{"formula": "corundum-type Ti2O3", "sg": "R-3c", "case": "(0001) surface, 9.3 Å film", "xc": "DFT-PBEsol", "electronic density of states near the Fermi level (within about 0.2 eV) [states/eV per atom]": 1.006}
{"formula": "CoAl5", "case": "(001) surface slab, thickness ≈ 13 Å, indexed as {111} in the underlying cubic cell, Fe substituted for the outermost Al", "xc": "DFT-PBEsol", "magnetization M [μ_B/atom]": 0.3}
{"formula": "α-GeS", "case": "2D slab, 2 layers thick", "xc": "DFT (LDA)", "ionization energy [eV]": 5.1, "observed": "GeS (orthorhombic (GeS-type, Pnma)): ionisation energy 5.7 eV (photoemission)"}
{"formula": "CrF2", "sg": "P2_1/c", "case": "F-site O (O_F), doped with 12.5% oxygen and biaxially strained by -1.2% in the (100) plane", "xc": "PBE0", "calculated largest gap near EF [eV]": 2.639, "calculated E_LUMO − E_HOMO [eV]": 2.639, "net spin magnetic moment per cell [μB]": 15, "highest spin moment of any atom [μB]": 3.100}
{"formula": "Bi2O2Te", "sg": "I4/mmm", "case": "(101) surface, 3.8 Å film", "xc": "DFT-PBEsol", "calculated minimum direct band gap [eV]": 1.427}
{"formula": "Li2CaSi", "sg": "P4/mmm", "xc": "DFT-PBE", "B0 [GPa]": 29}
{"formula": "Ta2VC3", "sg": "Immm", "xc": "PET-MAD-S 1.6 (machine-learned potential)", "formation energy [eV/atom]": -0.7}
{"formula": "TiSi3C4(11-20)", "sg": "P3m1", "case": "7.8-Å-thick slab", "xc": "DFT-PBE", "ionization energy [eV]": 4.8}